Task: estimate the DFT (r2SCAN) result for RhMnLaSi<sub>2</sub> (I-4m2).
Answer: mean combined spin moment of each Mn atom and the polarization it induces 3.5 μ_B

Q: What does hybrid DFT (HSE06) give for VZr<sub>2</sub>Ba<sub>3</sub>O<sub>9</sub> (C2/m)?
A: The computed smallest direct band-gap energy E<sub>g</sub>,dir is 2.72 eV.

Task: estimate the DFT (r2SCAN) result for Co<sub>2</sub>FeZr (R-3m).
Answer: V/N 13.7 Å³ per atom

Task: estimate the r2SCAN+U result for MoNpCa<sub>2</sub>O<sub>6</sub> (P2<sub>1</sub>/c).
Answer: EFG V<sub>zz</sub> (Ca) -2.85 ×10²¹ V/m², asymmetry parameter of the electric field gradient at Ca 0.53, Ca NQCC (absolute value) 2.81 MHz, highest NQR transition frequency for Ca 0.584 MHz, EFG V<sub>zz</sub> (Mo) 1.42 ×10²¹ V/m² and asymmetry parameter of the electric field gradient at Mo 0.63

Q: What does DFT (r2SCAN) give for NiPaAs (P-6m2)?
A: The V/N is 18.0 Å³ per atom.

Q: What does DFT (r2SCAN) give for Mn5Al2B2 (Cmce)?
A: The relative change in magnetic moment per unit volumetric strain, (dM/M)/(dV/V) is 1.41 and the bulk modulus (K) is 121 GPa.

Task: estimate the GW (G₀W₀@r2SCAN) result for cubic Sn<sub>2</sub>K<sub>2</sub>O<sub>3</sub>.
Answer: computed smallest direct band-gap energy E<sub>g</sub>,dir 2.66 eV, quasiparticle weight at the valence band maximum 0.78, quasiparticle residue at the bottom of the conduction band 0.80, computed band gap in the presence of spin-orbit coupling 2.50 eV and computed E<sub>g</sub>^dir (with SOC) 2.53 eV

Q: What does DFT (r2SCAN) give for LiPdF6 (R-3)?
A: The μ_Pd is 0.34 μ_B and the μ_F is 0.10 μ_B.

Q: What does DFT (r2SCAN) give for AlNa<sub>3</sub>S<sub>3</sub> (P2<sub>1</sub>/c)?
A: The closest Al–S contact distance is 2.20 Å and the closest Na–S contact distance is 2.75 Å.

Task: estimate the r2SCAN+U result for garnet-type Al<sub>2</sub>Co<sub>3</sub>Si<sub>3</sub>O<sub>12</sub>.
Answer: m*<sub>DOS</sub> (electrons) 32 m_0, effective DOS N<sub>c</sub> (T = 300 K) 4.5e+21 per cm³, energy of the next same-spin conduction band above the lowest conduction band 0.00 eV, m<sub>h</sub> 2.1 m_0, effective hole mass for density of states calculations 2.0 m_0 and effective density of states in the valence band at 300 K 7.1e+19 per cm³

Q: What does r2SCAN+rVV10 give for HfPbNa<sub>2</sub>Cl<sub>8</sub> (P2/m)?
A: The V/N is 27.1 Å³ per atom.

Task: estimate the DFT (r2SCAN) result for GaPO<sub>4</sub> (P2<sub>1</sub>).
Answer: B/G 1.53, longitudinal speed of sound 3.75 km/s, S-wave velocity V<sub>S</sub> 2.22 km/s, mean sound speed 2.46 km/s, θ<sub>Debye</sub> 297 K and minimum phonon thermal conductivity 0.75 W/(m·K)

Q: What does DFT (r2SCAN) give for Cu<sub>3</sub>Ni<sub>9</sub>Ta<sub>4</sub> (Pmm2)?
A: The mean ε2 over 800–2500 nm (interband only, no Drude term) is 29.

Task: estimate the DFT (r2SCAN) result for Nb2NiRh3 (Cmmm).
Answer: Bader volume averaged over Nb sites 12.7 Å^3, Bader volume averaged over Ni sites 11.8 Å^3 and Bader volume averaged over Rh sites 16.5 Å^3

Task: estimate the DFT (r2SCAN) result for CeNpN3 (Pnma).
Answer: total DOS at the Fermi energy calculated with SOC 0.58 per eV per atom

Task: estimate the r2SCAN+rVV10 result for YIn2SnSe4 (P2/m).
Answer: optical reflectivity R at 450 nm 41 %, optical reflectivity R at 550 nm 41 %, optical reflectivity R at 633 nm 37 % and optical reflectivity R at 650 nm 36 %

Task: estimate the r2SCAN+U+rVV10 result for Al<sub>2</sub>MnI<sub>4</sub>Br<sub>4</sub> (C2/m).
Answer: m*<sub>h</sub> (17° off [10−1]) 3.5 m_0, m<sub>h</sub>* along b 7.1 m_0 and m*<sub>h</sub> (23° off [101]) 33 m_0

Q: What does DFT (r2SCAN) give for InPdLa<sub>2</sub>O<sub>6</sub> (P2<sub>1</sub>/c)?
A: The m*<sub>DOS</sub> (electrons) is 1.8 m_0, the effective DOS N<sub>c</sub> (T = 300 K) is 5.9e+19 per cm³, the energy of the next same-spin conduction band above the lowest conduction band is 0.32 eV, the m<sub>h</sub> is 11 m_0, the effective hole mass for density of states calculations is 13 m_0 and the effective density of states in the valence band at 300 K is 1.2e+21 per cm³.

Q: What does r2SCAN+rVV10 give for MnLaBaSe<sub>4</sub> (Cmcm)?
A: The resistivity–mean free path product along the worst axis is 197 ×10⁻¹⁶ Ω m² and the degree of transport spin polarisation is 100 %.

Task: estimate the DFT (r2SCAN) result for La4Ti3O8S4 (C2).
Answer: elastic shear modulus 51.6 GPa, elastic modulus (E) 131 GPa, Poisson's ratio 0.27, density ρ 5.17 g cm⁻³, bulk modulus (K) 92.7 GPa and universal elastic anisotropy index 0.50

Q: What does DFT (r2SCAN) give for monoclinic CaTi(PO4)2 (#15)?
A: The closest P–O contact distance is 1.50 Å, the closest Ti–O contact distance is 1.87 Å and the closest Ca–O contact distance is 2.47 Å.

Task: estimate the r2SCAN+U result for Np<sub>2</sub>SrCs<sub>3</sub>O<sub>9</sub> (P3m1).
Answer: Bader volume averaged over Cs sites 29.7 Å^3, Bader volume averaged over Sr sites 17.2 Å^3, Bader volume averaged over Np sites 13.9 Å^3 and Bader volume averaged over O sites 14.7 Å^3

Q: What does r2SCAN+rVV10 give for WSe<sub>2</sub> (P-6m2)?
A: The hole effective mass m<sub>h</sub>* in the (001) plane is 0.87 m_0 and the m*<sub>h</sub>,∥c is 1.7 m_0.
As measured, WSe2 (1H monolayer, P63/mmc) has a hole mass of 0.4 m_e (monolayer, doped, scanning SET compressibility). As measured, WSe2 (monolayer, P63/mmc) has a hole mass of 0.45 m_e (monolayer, temperature dependence of Shubnikov-de Haas oscillation amplitude).

Q: What does DFT (r2SCAN) give for Au<sub>4</sub>PdY<sub>5</sub> (P4/mmm)?
A: The EFG V<sub>zz</sub> (Pd) is -0.42 ×10²¹ V/m², the asymmetry parameter of the electric field gradient at Pd is 0.00, the Pd NQCC (absolute value) is 6.77 MHz and the highest NQR transition frequency for Pd is 2.03 MHz.

Task: estimate the r2SCAN+rVV10 result for ZnCdTlCl<sub>5</sub> (C2/c).
Answer: ΔH<sub>f</sub> -1.37 eV/atom

Task: estimate the DFT (r2SCAN) result for ordered LaGe<sub>0.5</sub>Si<sub>1.5</sub> (Pmm2).
Answer: V/N 22.4 Å³ per atom

Task: estimate the r2SCAN+rVV10 result for C26H34N8NiO6S2 (P-1).
Answer: closest C–S contact distance 1.63 Å and closest N–Ni contact distance 2.05 Å

Task: estimate the r2SCAN+rVV10 result for Cs<sub>4</sub>As<sub>2</sub>S<sub>5</sub> (Cm).
Answer: ΔE<sub>hull</sub> 40 meV atom⁻¹, cohesive energy per atom 3.25 eV/atom and density ρ 3.42 g cm⁻³

Q: What does DFT (r2SCAN) give for AlZnAgLa (F-43m)?
A: The real part of the dielectric constant at a wavelength of 633 nm is -14 and the ε<sub>2</sub> at 633 nm is 21.

Task: estimate the DFT (r2SCAN) result for La2MgGe2 (P4/mbm).
Answer: interband contribution to ε<sub>2</sub> at 0.5 eV 11, interband contribution to ε<sub>2</sub> at 0.75 eV 14, interband contribution to ε<sub>2</sub> at 1 eV 13, interband contribution to ε<sub>2</sub> at 1.25 eV 15, interband contribution to ε<sub>2</sub> at 1.5 eV 16 and interband contribution to ε<sub>2</sub> at 2 eV 22

Task: estimate the DFT (r2SCAN) result for Y2ScPd5Al2 (P4/mbm).
Answer: EFG V<sub>zz</sub> (Y) 3.56 ×10²¹ V/m², asymmetry parameter of the electric field gradient at Y 0.94, EFG V<sub>zz</sub> (Sc) -1.23 ×10²¹ V/m², asymmetry parameter of the electric field gradient at Sc 0.00, Sc NQCC (absolute value) 6.57 MHz and highest NQR transition frequency for Sc 1.41 MHz

Task: estimate the DFT (r2SCAN) result for CuBa<sub>3</sub> (P4/mmm).
Answer: CIELAB lightness L* 75, CIELAB a* 4, CIELAB b* (+ yellow, − blue) 6 and CIELAB chroma C* 7